First-principles data

Crystal & Symmetry & System & Method & Remark & Result & experimental value \\
\hline
LiIr2AgO6 (lithium iridium silver oxide) & #146 & -1% uniaxial strain parallel to [11-20] & vdW-DF-cx & - & D(E) averaged from about 0.2 eV below to about 0.2 eV above EF 0.621 states/eV per atom & - \\
Sr3LaSe4 (strontium lanthanum selenide) & #65 & - & r2SCAN & - & mean atomic volume 30.0 Å3/atom & - \\
intermetallic MgAu2Ga & #225 & - & PBEsol & - & K0 103 GPa & - \\
MoWCo4Ni2 & Cmmm & +2.4% biaxial strain in the (010) plane & LDA & - & D(E) averaged from about 0.2 eV below to about 0.2 eV above EF 1.234 states/eV per atom & - \\
NbMoCu2Al4 & C222 & - & PBEsol & doubtful: it relaxed to a cell whose proportions differ from the given one's by over 8% & D(E) averaged from about 0.4 eV below to about 0.4 eV above EF 0.625 states/eV per atom; total-energy difference E − E(ordered P-4m2) -2.845 meV atom⁻¹ & - \\
MgBeZn3Se5 & Imm2 & - & PBEsol & - & conduction-band effective mass 0.14 mₑ & - \\
intermetallic Co7In & #225 & - & MACE-MPA-0 (machine-learned potential) & - & lowest zone-centre optic mode frequency (negative when imaginary) 24.85 1/cm & - \\
Zr2N2O & #139 & - & SevenNet-l3i5+D3(BJ) (machine-learned potential) & - & G_VRH 29.36 GPa; E_VRH 82.54 GPa; largest normal-mode wavenumber at the simulation cell's Brillouin-zone center 789.7 1/cm; Poisson's ratio (Voigt–Reuss–Hill average) 0.406; aggregate compressional wave velocity VP 6.663 km/s; polycrystalline shear wave velocity 2.655 km/s & - \\
C3Si7 & #8 & under biaxial strain of +0.8% in the (001) plane & r2SCAN & - & D(E) averaged from about 0.2 eV below to about 0.2 eV above EF 0.095 states/eV per atom; ΔE vs. the undeformed cell 1.724 meV atom⁻¹; mean biaxial stress (tension positive) 2.445 GPa & - \\
MgVF6 (magnesium vanadium fluoride) & #225 & - & r2SCAN+SOC & - & net magnetic moment μ 0.12 μ_B/atom & - \\
VRhTe (vanadium rhodium telluride) & #216 & - & SevenNet-l3i5 (machine-learned potential) & without LO-TO splitting & highest-frequency Γ mode without LO–TO splitting 168 1/cm & - \\
Sn7STe6 & #12 & - & PET-OMAD-S (machine-learned potential) & without LO-TO splitting & highest-frequency Γ mode without LO–TO splitting 153 1/cm & - \\
ZrTi2Ta6 & C2/m & - & HSE06 & - & D(E) averaged from about 0.2 eV below to about 0.2 eV above EF 1.133 states/eV per atom & - \\
Sr3Sc2Cu2O5Se2 & #139 & - & SevenNet-l3i5 (machine-learned potential) & - & heat of formation -2.38 eV/atom & - \\
Zr3Ga4 & Immm & +0.5% biaxial strain in the (001) plane & PBEsol & - & mean atomic volume 18.4 Å3/atom & - \\
p-chloranil (C6Cl4O2) & - & P = 4.5 GPa & r2SCAN+D3(BJ) & without LO-TO splitting & highest-frequency Γ mode without LO–TO splitting 1718 1/cm & C6Cl4O2 (P21/c) at ambient pressure: highest zone-centre phonon = 1690 cm⁻¹ (powder, FTIR absorption) \\
Y2FeCoGe4 & P1 & - & SevenNet-0 (machine-learned potential) & - & mean atomic volume 18.1 Å3/atom & - \\
Au2GeS3 & #44 & - & PET-OMat-S (machine-learned potential) & without LO-TO splitting & highest-frequency Γ mode without LO–TO splitting 328 1/cm & - \\
HgN6 & P21/c & +1.5% biaxial strain in the (100) plane & HSE06+D3(BJ) & - & computed lowest direct bandgap 3.695 eV & - \\
HgZn5S5Se & #156 & -1.6% uniaxial strain parallel to [0001] & PBEsol & - & mean atomic volume 20.5 Å3/atom & - \\
TlCrF6 (thallium chromium fluoride) & #148 & under biaxial strain of +0.75% in the (0001) plane & LDA & - & mean atomic volume 12.5 Å3/atom & - \\
CdZrO3 (cadmium zirconate) & #62 & - & HSE06 & - & computed lowest direct bandgap 4.230 eV & - \\
ordered Zr1.5Ti1.5Sn & #187 & - & r2SCAN & - & length of lattice vector a 6.131 Å; length of lattice vector c 4.970 Å; ρ_calc 6.720 g/cm3; mean NN distance 3.040 Å & - \\
intermetallic Ni5Al3 & #156 & without spin polarization & optPBE-vdW & - & mean atomic volume 12.5 Å3/atom & - \\